{"formula": "ZnCdAl2Cl8", "sg": "P1", "xc": "rVV10", "atomic volume [Å³/atom]": 26.1}
{"formula": "TiO2", "sg": "P3221", "xc": "DFT (PBEsol)", "atomic volume [Å³/atom]": 19.7, "expt.": "TiO2 (P42/mnm): volume 10.41 Å³/atom (diffraction)"}
{"formula": "CdZn2S2Se", "sg": "C222", "case": "+1.5% biaxial strain in the (001) plane", "xc": "DFT (PBEsol)", "atomic volume [Å³/atom]": 20.0}
{"formula": "V3W2", "sg": "R-3m", "xc": "DFT (PBEsol)", "atomic volume [Å³/atom]": 14.0}
{"formula": "Cr3WCu4Al4", "sg": "I4mm", "xc": "r2SCAN meta-GGA", "atomic volume [Å³/atom]": 12.8}
{"formula": "SnPtS4", "sg": "P-3m1", "case": "+3% uniaxial strain along [1-100]", "xc": "r2SCAN+D3(BJ)", "atomic volume [Å³/atom]": 21.0}
{"formula": "BaCd3Se4", "sg": "P63/mmc", "xc": "MACE-MPA-0 (machine-learned potential)", "atomic volume [Å³/atom]": 26.6}
{"formula": "CdTe", "sg": "R3m", "xc": "Stillinger-Weber (force field)", "atomic volume [Å³/atom]": 34.0, "expt.": "CdTe (F-43m): volume 34.01 Å³/atom (diffraction)"}
{"formula": "K3VS2Se2", "sg": "Cmm2", "xc": "DFT (PBEsol)", "atomic volume [Å³/atom]": 57.1}
{"formula": "Ga4B3As7", "sg": "R3m", "xc": "PET-OMAD-S (machine-learned potential)", "atomic volume [Å³/atom]": 18.6}
{"formula": "LaPtSb", "sg": "Cmcm", "xc": "HSE06 hybrid DFT", "atomic volume [Å³/atom]": 25.3}
{"formula": "TaNbMoSi6", "sg": "P2", "xc": "AM05", "atomic volume [Å³/atom]": 13.9}
{"formula": "Fe2Co2PtNi", "sg": "P4/mmm", "xc": "HSE06 hybrid DFT", "atomic volume [Å³/atom]": 12.5}
{"formula": "Pd2PtSn4", "sg": "C2/m", "xc": "MACE-MPA-0 (machine-learned potential)", "atomic volume [Å³/atom]": 21.2}
{"formula": "La2TlTe", "sg": "Cmcm", "xc": "BEEF-vdW", "atomic volume [Å³/atom]": 34.6}
{"formula": "Sc2TaNbGe2", "sg": "P-4m2", "xc": "rev-vdW-DF2", "atomic volume [Å³/atom]": 19.0}